Q: What does r2SCAN+D3(BJ) give for the (110) facet of Hg1 S3 Zn2 (P2₁, #4) (7.6 Å film)?
A: The computed Eg^dir is 2.224 eV.

Task: estimate the HSE result for the (110) surface of Cs2PdS2 (Cmc21) (10.6 Å film).
Answer: computed Eg^dir 1.276 eV

Task: estimate the SOGGA result for the (010) facet of ordered K₀.₅Na₀.₅TlO (Cm, #8) (5.3 Å film).
Answer: computed Eg^dir 0.918 eV

Task: estimate the LDA result for the (010) facet of Al₂O₃ (alumina) (C2/c, #15) (8.6 Å film).
Answer: computed Eg^dir 3.568 eV
Experimentally, bulk Al2O3 (hR10, R-3c) has a band gap of 8.7 eV (ceramic, >99% purity).

Task: estimate the HSE06+D3 result for Pt1 S1 Se3 Sn1 (Cm, #8).
Answer: computed Eg^dir 1.680 eV

Q: What does r2SCAN+rVV10 give for a freestanding sheet of Si1 Te3 Y1 (P-31m, #162) (1 layer)?
A: The computed Eg^dir is 1.431 eV.

Q: What does HSE give for a sheet of GeS (P63mc) (3 layers)?
A: The computed Eg^dir is 1.207 eV.
When bulk GeS (Pnma) is measured, the smallest direct gap is 1.6 eV (single crystal, room-temperature absorption).

Q: What does BEEF-vdW give for a freestanding sheet of Pt1 S1 Se1 (C2/m, #12) (3 layers)?
A: The computed Eg^dir is 0.969 eV.